- Cs2Ga2Bi2O (space group C2/m): r2SCAN+rVV10 mean electron mass 0.21 electron masses
- W3Ta4Mo5 (space group Imm2): AM05 (remark: doubtful: it includes the strain energy of another functional's geometry) energy of formation -0.1 eV per atom
- MoMn4 (space group I4/m): DFT-PBEsol (remark: without LO-TO splitting) top optical phonon 273 cm⁻¹
- KYO2 (space group P63/mmc): DFT (LDA) lowest optical phonon at the zone centre (negative if imaginary) 56.85 cm⁻¹, mean electronic relative permittivity 3.663, long-wavelength refractive index (mean over directions) 1.914, birefringence (extraordinary less ordinary index) -0.144
- W2B (space group I4/mcm): DFT-PBEsol volume 12 Å³ per atom [experimental value: volume 12.26 Å³/atom (diffraction)]
- super-Cmcm InSb, +2.4% uniaxial strain along [001]: hybrid DFT (HSE06) volume 28 Å³ per atom [experimental value: unstrained InSb (F-43m): volume 34.12 Å³/atom (diffraction)]
- InSiCN (space group P3m1): DFT-PBEsol transverse speed of sound in a polycrystal 4.203 km/s, elastic Debye temperature 598.5 K
- CdHg2Be2Te5 (space group R3m): hybrid DFT (HSE06) theoretical band gap 0.9 eV